DFT results

[MACE-MPA-0 (machine-learned potential)] LiNbO3-type magnesium titanate (#161): mean atomic volume = 10.6 Å^3/atom [observed: MgTiO3 (R-3): volume 10.25 Å³/atom (diffraction)]
[HSE06@PBE] LiBaF3 (Pm-3m): calculated smallest direct gap = 8.797 eV [observed: band gap 9.8 eV]
[PET-OMat-S (machine-learned potential)] NaPbI3 (Pm-3m): G_VRH = 5.40 GPa, Hill Young's modulus E_H = 14.55 GPa, single-crystal elastic constant C11 = 37.57 GPa, single-crystal elastic constant C12 = 4.99 GPa, single-crystal elastic constant C44 = 2.00 GPa, VRH Poisson's ratio = 0.347
[r2SCAN] CdHg2Te3 (#156): lowest optical phonon frequency at Γ (imaginary shown as negative) = 19.97 1/cm
[MACE-MPA-0 (machine-learned potential)] LiFeO2 (lithium iron(III) oxide) (#186) (remark: not the ground state): mean atomic volume = 9.9 Å^3/atom
[CHGNet 0.3.0 (machine-learned potential)] zinc-blende SiGe (F-43m): mean atomic volume = 22.1 Å^3/atom
[RPBE] Cd2SSe (#115): mean atomic volume = 28.8 Å^3/atom
[PBE] MgZnO2 (P3m1), -0.8% uniaxial strain along [0001]: mean strain normal to the load axis = 0.245 %
[PBE] B6P (boron subphosphide) (#166), +0.5% uniaxial strain along [0001]: mean strain normal to the load axis = -0.063 %
[r2SCAN] Sr2ZnBi2 (#72): lattice constant a = 7.044 Å, cell length b = 13.85 Å, lattice parameter c = 6.919 Å, theoretical density = 6.480 g/cm^3, mean nearest-neighbour (NN) spacing = 3.009 Å, shortest Bi nearest-neighbour distance = 2.830 Å
[HSE06] rock-salt germanium telluride: calculated smallest direct gap = 0.553 eV
[RPBE] Cd4GeSiO8 (I-4): calculated energy band gap = 1.53 eV
[PBEsol] Cd3ZnTe2Se2 (#38), -3.6% uniaxial strain along [001]: mean atomic volume = 29.3 Å^3/atom
[PBEsol] Zn8S7Se (#156), at 10 GPa: volumetric strain = -9.809 %
[PBE+SOC] TiAg (P4/nmm): DOS within ~0.2 eV of E_F = 0.564 states/eV per atom, avg. Fermi velocity v_F = 4.111 10⁵ m/s
[MACE-MPA-0 (machine-learned potential)] tetragonal zirconia, +3.6% uniaxial strain along [110]: energy relative to the unstrained structure = 17.72 meV per atom, uniaxial stress (tension positive) = 13.34 GPa
[PBEsol] CdHgSTe (#156), -1.5% biaxial strain in the (0001) plane, other dimensions held (remark: without LO-TO splitting): highest phonon wavenumber at q = 0 (without LO–TO splitting) = 267 1/cm
[PBEsol] Sc2In3AlN6 (Pmm2), at 4 GPa: lattice constant a = 3.153 Å, cell length b = 4.512 Å, lattice parameter c = 9.493 Å, theoretical density = 6.706 g/cm^3, mean nearest-neighbour (NN) spacing = 2.186 Å, shortest Sc nearest-neighbour distance = 2.142 Å
[PBEsol] Sr2ZrTiO6 (Pmm2) (remark: doubtful: it includes the strain energy of another functional's geometry): enthalpy of formation = -3.42 eV atom⁻¹
[PBE] AlCo3 (#187): theoretical density = 7.321 g/cm^3, mean nearest-neighbour (NN) spacing = 2.465 Å, lattice constant a = 2.601 Å, lattice parameter c = 7.889 Å, ⟨d⟩ from the Al site to its 12 NNs = 2.554 Å
[PET-MAD-S 1.6 (machine-learned potential)] cubic perovskite BiAlO3 (Pm-3m), at 2 GPa: mean atomic volume = 10.5 Å^3/atom
[HSE06@PBE] zinc-blende gallium nitride (#216), +1% biaxial strain in the (001) plane: calculated smallest direct gap = 2.884 eV [observed: unstrained GaN (zincblende, F-43m): band gap 3.23 eV (direct, modulated photoreflectance)]
[r2SCAN] NbTaAl6 (#123), at 16 GPa: lattice constant a = 3.717 Å, lattice parameter c = 8.264 Å, theoretical density = 6.336 g/cm^3, mean nearest-neighbour (NN) spacing = 2.629 Å, ⟨d⟩ from the Ta site to its 12 NNs = 2.727 Å
[AM05] PbHfO3 (P4mm) (remark: doubtful: it includes the strain energy of another functional's geometry): energy per atom referenced to the Pm-3m structure = -28.21 meV per atom
[HSE06@PBE] LiMg6InO8 (P4/mmm): calculated energy band gap = 3.90 eV
[r²SCAN+SOC] Ta3SiGe4 (#215): enthalpy of formation = 0.85 eV atom⁻¹
[PET-OMAD-S (machine-learned potential)] TiNi (nitinol) (#129), +2% biaxial strain in the (001) plane: energy relative to the unstrained structure = 6.682 meV per atom, mean in-plane stress (negative in compression) = 3.998 GPa
[r2SCAN] MnBr2 (manganese(II) bromide) (#12), at 4.5 GPa: largest local magnetic moment (spin contribution) = 4.459 Bohr magnetons [observed: MnBr2 (CdI2 type, P-3m1) at ambient pressure: ordered moment 5 μB (for Mn)]
[revPBE] InBP2 (#156), +3% uniaxial strain along [0001]: mean atomic volume = 19.1 Å^3/atom
[PET-OMat-S (machine-learned potential)] CoNi2Si6 (#164), -3% biaxial strain in the (0001) plane: mean atomic volume = 12.7 Å^3/atom
[r2SCAN] LuAl3O6 (#146), +1.6% uniaxial strain along [1-100] (remark: doubtful): directional harmonic mean hole mass ⟨1/m_h*⟩⁻¹ = 2.428 m0
[rev-vdW-DF2] HgTe (P3221), at 0.5 GPa (remark: without LO-TO splitting): highest phonon wavenumber at q = 0 (without LO–TO splitting) = 159 1/cm [observed: HgTe (zinc blende, F-43m): highest zone-centre phonon 116 cm⁻¹ (film, 1.5 K, resonant Raman scattering)]